DFT results

- Au6 Ba1 Si8 (space group R-3, no. 148), substitutional Ga impurity at the Si site (Ga_Si) (6-fold site), substitution level 1/16: optB88-vdW density of electronic states g(E) within roughly 0.4 eV on either side of the Fermi level 0.377 states/eV per atom
- TiSn3S2Se6 (space group P3m1), Zr substituting for Ti, 1 in 4: LDA (remark: doubtful: it includes the strain energy of another functional's geometry) energy of substitution -0.9 eV
- B4 Ga1 Ge1 Mn10 (space group I422, no. 97): PBEsol density of electronic states g(E) within roughly 0.4 eV on either side of the Fermi level 0.833 states/eV per atom, spin polarisation near the Fermi level 24.40 %, maximum local spin moment 1.558 μB, excess enthalpy over a mechanical mixture of I4/mcm Mn5B2Ga and I4/mcm Mn5B2Ge -1.535 meV per atom
- (110)-oriented Co1 Pt4 surface (space group I4/m, no. 87), 8.6 Å thick film: HSE06 theoretical VBM–CBM gap 0.0 eV
- Tl2HfBr2I4 (space group C2/m): PBEsol mean atomic volume 36 A^3/atom
- Pb1 S5 Sn4 (space group I4, no. 79): PBEsol ΔHf -0.5 eV atom⁻¹
- Ag16 Ge1 Si1 (space group C2/m, no. 12): LDA (remark: doubtful: it includes the strain energy of another functional's geometry) excess enthalpy over a mechanical mixture of I4/mmm Ag8Ge and I4/mmm Ag8Si 0.213 meV per atom
- (100)-oriented La2 Sb1 surface (space group I4/mmm, no. 139), 4.6 Å thick film: r2SCAN work function 2.7 eV
- Ge3Si (space group Pmma), Pb substituting for Ge (site 3 of 3), 1 in 24: r2SCAN energy of substitution 1.0 eV
- paramontroseite vanadium dioxide: r2SCAN mean atomic volume 11 A^3/atom [measured: volume 11.21 Å³/atom (diffraction)]
- S10 Ta2 W3 (space group Cm, no. 8), free-standing 2D crystal, N = 2 layers: HSE06+D3(BJ) theoretical VBM–CBM gap 0.0 eV
- Au6 Pd1 (space group P4/mmm, no. 123), neutral native Pd interstitial (Pd_i), 28-atom supercell: TM density of electronic states g(E) within roughly 0.4 eV on either side of the Fermi level 0.319 states/eV per atom